DFT results

2H-GaP, biaxially strained by -1.5% in the (0001) plane | HSE06@PBE | computed Eg^dir: 2.421 eV [measured: GaP (wurtzite, P63mc): band gap = 2.13 eV (nanostructure, 4 K)]
hexagonal PbZnS2 (#187) | HSE06@PBE | computed Eg^dir: 1.051 eV
tetragonal Ba3Hf2SnO9 (#123) | DFT (LDA) | computed Eg^dir: 2.490 eV
tetragonal ordered Na2S0.5Se0.5 (#123), biaxially strained by -2% in the (001) plane | PBE0@PBE | computed Eg^dir: 3.934 eV
MoWS2Se2 (P-6m2) | PBE+D3(BJ) | computed Eg^dir: 1.166 eV [measured: MoWS2Se2 (alloy, P63/mmc): optical gap = 1.74 eV (nanostructure, UV-Vis absorbance)]
Na2SrGeS4 (I-42m) | PBEsol+D3(BJ) | computed Eg^dir: 2.466 eV [measured: Na2SrGeS4 (R3c): band gap = 3.8 eV (powder, optical absorption edge)]
monoclinic ordered CdS0.25Se0.25Te0.5 (#6) | hybrid DFT (HSE06) | computed Eg^dir: 0.751 eV
orthorhombic LiGaAsCl (#24) | RPBE | computed Eg^dir: 1.332 eV
CdHgZn2S4 (P3m1), -3% biaxial strain in the (0001) plane, other dimensions held | DFT (PBE) | computed Eg^dir: 0.716 eV
rhombohedral KYS2 (#166), +1.5% axial strain in the [1-100] direction | HSE06@PBE | computed Eg^dir: 4.179 eV
tetragonal RbN3 (#123) | GW (G0W0@PBE) | computed Eg^dir: 6.726 eV
trigonal ordered Mg0.5Zn0.5Te (#156) | hybrid DFT (HSE06) | computed Eg^dir: 2.092 eV
trigonal Mg2ZnO3 (#164), +3% uniaxial deformation along [0001], cell otherwise fixed | GW (G0W0@PBE) | computed Eg^dir: 4.567 eV
trigonal ZrSiC2 (#156) | HSE06@PBE | computed Eg^dir: 1.041 eV
orthorhombic ordered AlP0.25As0.75 (#25), biaxially strained by +0.75% in the (001) plane | DFT (PBEsol) | computed Eg^dir: 1.262 eV
Mo2Se3S, sheet | DFT (PBE) | computed Eg^dir: 1.489 eV
γ-Sn3N4 | DFT (PBEsol) | computed Eg^dir: 0.540 eV [measured: band gap = 1.55 eV (γ, spinel)]
mullite-type Bi2Al4O9, ε_biax = +2% in the (001) plane, all other strains zero | DFT (PBEsol) | computed Eg^dir: 2.813 eV
trigonal YScAlN3 (#156), -1.2% axial strain in the [1-100] direction | DFT (r2SCAN) | computed Eg^dir: 1.860 eV
Ga5P2As3 (Cm), +1.5% uniaxial strain along [100] | DFT (PBEsol) | computed Eg^dir: 0.809 eV [measured: unstrained GaAs0.6P0.4 (alloy, F-43m): band gap = 1.91 eV (300 K)]
tetragonal SnF4 (#139), biaxially strained by -0.8% in the (001) plane | HSE06@PBE | computed Eg^dir: 5.732 eV
tetragonal ordered In0.25Ga0.5Al0.25As (#115) | DFT (PBEsol) | computed Eg^dir: 0.379 eV
tetragonal ordered PbZr0.5Ti0.5O3 (#99), ε_biax = +2.4% in the (001) plane, all other strains zero | hybrid DFT (HSE06) | computed Eg^dir: 3.402 eV
rhombohedral Ga2CS (#160), -1% axial strain in the [0001] direction | rev-vdW-DF2 | computed Eg^dir: 1.130 eV